DFT results

We ran r²SCAN+rVV10 on Au3TiTe4 (space group P-43m) and found that its V/N is 29.0 Å^3/atom.
In experiments on Na2In2GeS6 (Cc), the volume is 25.07 Å³/atom (293 K, diffraction). We ran r²SCAN on Na2In2GeS6 (space group Cc) and found that its V/N is 25.7 Å^3/atom.
We ran r²SCAN+rVV10 on orthorhombic BiLaSb (space group Cmce) and found that its V/N is 31.9 Å^3/atom.
We ran r²SCAN+rVV10 on cubic In$_{4}$Cu (space group Im$\bar{3}$m) and found that its V/N is 23.7 Å^3/atom.
When rhombohedral LiCrC$_{2}$O$_{6}$ (space group R$\bar{3}$) is calculated with r²SCAN+U, the V/N is 9.0 Å^3/atom.
When trigonal FeMnLiF$_{6}$ (space group P321) is calculated with r²SCAN+U, the V/N is 11.5 Å^3/atom.
We ran r²SCAN on trigonal FeBi$_{2}$O$_{6}$ (space group P321) and found that its V/N is 13.0 Å^3/atom.
We ran r²SCANh on MgTiN2 (space group R-3m) and found that its V/N is 9.7 Å^3/atom.